{"compound": "ZrSnS3Se", "space_group": "P3m1, #156", "method": "LDA", "computed smallest valence-to-conduction band gap at the same k-point [eV]": 1.033}
{"compound": "Al2GeSiO7", "space_group": "Cm, #8", "method": "SevenNet-0+D3(BJ) (machine-learned potential)", "formation energy per atom [eV atom⁻¹]": -2.64}
{"compound": "PbCaZr2O6", "space_group": "P4/mmm, #123", "method": "PBEsol", "remark": "doubtful", "electron effective mass [m_0]": 0.69}
{"compound": "LuScAl2O6", "space_group": "I-42m, #121", "system": "keeping the LaScAl2O6 lattice", "method": "SevenNet-l3i5+D3(BJ) (machine-learned potential)", "wavenumber of the lowest-lying optical phonon at the Brillouin zone centre (negative if imaginary) [cm⁻¹]": -250.0}
{"compound": "ZrMoN2", "space_group": "P-3m1, #164", "method": "SevenNet-l3i5 (machine-learned potential)", "remark": "without LO-TO splitting", "highest optical phonon frequency at Γ [cm⁻¹]": 408}
{"compound": "TaNb2CN2", "space_group": "Imm2", "system": "+3% biaxial strain in the (001) plane, other dimensions held", "method": "PBEsol", "electronic DOS in a window of about ±0.2 eV centered on the Fermi energy [states/eV per atom]": 0.379, "strain-induced change in total energy [meV atom⁻¹]": 43.01, "avg. in-plane stress (+ = tension) [GPa]": 20.16}
{"compound": "CsBiF4", "space_group": "R-3m, #166", "system": "under +0.75% shear between [0001] and [1-100]", "method": "r2SCAN", "strain-induced change in total energy [meV atom⁻¹]": 0.076, "shear stress τ [GPa]": 0.150}
{"compound": "Ca2CuO2Br2", "system": "two-dimensional (2D) nanosheet", "method": "LDA", "remark": "without LO-TO splitting", "highest optical phonon frequency at Γ [cm⁻¹]": 677}
{"compound": "Pb3HfNb2O9", "space_group": "Cmmm", "method": "BLYP", "electronic DOS in a window of about ±0.4 eV centered on the Fermi energy [states/eV per atom]": 0.332}
{"compound": "wurtzite AlAs", "space_group": "P6_3mc, #186", "method": "PBEsol0", "computed smallest valence-to-conduction band gap at the same k-point [eV]": 3.262, "experimental value": "AlAs (F-43m): smallest direct gap = 3.01 eV (300 K)"}
{"compound": "baddeleyite-type TiO2", "method": "optB88-vdW", "computed band gap [eV]": 2.22, "experimental value": "TiO2 (anatase, I41/amd): band gap = 3.2 eV"}
{"compound": "α-NiS", "space_group": "P6_3/mmc, #194", "system": "under biaxial strain of +2.4% in the (0001) plane", "method": "LDA", "computed band gap [eV]": 0.00, "experimental value": "unstrained NiS (hexagonal NiAs-type, low-temperature phase, P63/mmc): band gap = 0.15 eV (single crystal, optical reflectivity)"}
{"compound": "elpasolite Rb2NaAlF6", "space_group": "Fm-3m", "method": "PBEsol", "formation energy per atom [eV atom⁻¹]": -3.19}
{"compound": "TiS2", "space_group": "P-3m1, #164", "system": "ε_biax = +3% in the (0001) plane, all other strains zero", "method": "PBE+D3(BJ)", "strain-induced change in total energy [meV atom⁻¹]": 15.62, "avg. in-plane stress (+ = tension) [GPa]": 4.742}
{"compound": "In2Ge2O7", "space_group": "Fd-3m", "system": "+2% biaxial strain in the (001) plane", "method": "PBE0@PBE", "computed band gap [eV]": 3.39, "experimental value": "unstrained In2Ge2O7 (C2/m): band gap = 4.43 eV"}
{"compound": "La2O3", "space_group": "P-3m1, #164", "system": "under biaxial strain of +2.4% in the (10-10) plane", "method": "GW (G0W0@PBE)", "computed band gap [eV]": 5.28, "experimental value": "unstrained La2O3 (hexagonal, P-3m1): band gap = 5.8 eV"}
{"compound": "LuAgAs4O12", "space_group": "P-1, #2", "method": "PBEsol", "average volume per atom [Å3/atom]": 14.0}
{"compound": "K4SrSe2F2", "space_group": "P4/mmm, #123", "method": "PBE0@PBE", "computed smallest valence-to-conduction band gap at the same k-point [eV]": 2.942}
{"compound": "IrCo2PtSi4", "space_group": "Pm, #6", "method": "PBE", "remark": "doubtful: it includes the strain energy of another functional's geometry", "formation energy per atom [eV atom⁻¹]": -0.55}
{"compound": "W3VGeSi7", "space_group": "I4mm, #107", "method": "PBE", "mass density [g/cc]": 8.778, "mean NN distance [angstrom]": 2.591, "lattice constant a [angstrom]": 4.564, "c-axis lattice parameter [angstrom]": 15.83, "average nearest-neighbor distance at the 10-coordinate V site [angstrom]": 2.610}
{"compound": "MgMn4S6", "space_group": "R-3, #148", "method": "PBEsol", "electronic DOS in a window of about ±0.4 eV centered on the Fermi energy [states/eV per atom]": 0.574, "degree of spin polarisation around EF [%]": -1.10, "maximum spin magnetic moment on a single atom [μB]": 3.147}
{"compound": "Al4PAs3", "space_group": "Cm, #8", "method": "LDA", "computed band gap [eV]": 1.58}
{"compound": "CdMnSeTe", "space_group": "R3m, #160", "system": "magnetic moments reversed on every other (10-11) plane", "method": "PBEsol", "magnetic moment per atom [μB/atom]": 0.00}
{"compound": "InGaZnO4", "space_group": "R3m, #160", "system": "under biaxial strain of +2% in the (0001) plane", "method": "PET-MAD-S 1.6 (machine-learned potential)", "average volume per atom [Å3/atom]": 11.9}
{"compound": "Rb4AgFeF8", "space_group": "C2/m", "method": "PBEsol", "remark": "not the ground state", "maximum spin magnetic moment on a single atom [μB]": 3.696}
{"compound": "rhombohedral BaTiO3", "space_group": "R3m", "system": "-0.5% uniaxial strain along [0001]", "method": "PBE", "remark": "without LO-TO splitting", "highest optical phonon frequency at Γ [cm⁻¹]": 535, "experimental value": "unstrained BaTiO3 (R3m): highest zone-centre phonon = 522 cm⁻¹ (single crystal, Raman scattering)"}
{"compound": "W2MoS9", "space_group": "Cmmm", "method": "PBEsol", "average volume per atom [Å3/atom]": 27.3}
{"compound": "Li2NbOsO6", "space_group": "R3", "system": "-2.4% biaxial strain in the (0001) plane", "method": "PBEsol", "remark": "doubtful", "average volume per atom [Å3/atom]": 10.0}
{"compound": "Ge7SiC8", "space_group": "P3m1, #156", "system": "under biaxial strain of +1.6% in the (0001) plane", "method": "GFN1-xTB (tight binding)", "average volume per atom [Å3/atom]": 13.6}
{"compound": "AuBr", "space_group": "P4_2/ncm, #138", "system": "under biaxial strain of +0.8% in the (001) plane", "method": "PBE+D3(BJ)", "out-of-plane strain ε⊥ for the (001) orientation [%]": -1.027}
{"compound": "Ag2CdPb", "space_group": "F-43m, #216", "method": "PET-OMat-S (machine-learned potential)", "wavenumber of the lowest-lying optical phonon at the Brillouin zone centre (negative if imaginary) [cm⁻¹]": 54.65}
{"compound": "VSi", "space_group": "Fm-3m, #225", "method": "LDA", "mass density [g/cc]": 4.748, "mean NN distance [angstrom]": 2.400, "lattice constant a [angstrom]": 4.799, "average nearest-neighbor distance at the 6-coordinate Si site [angstrom]": 2.400}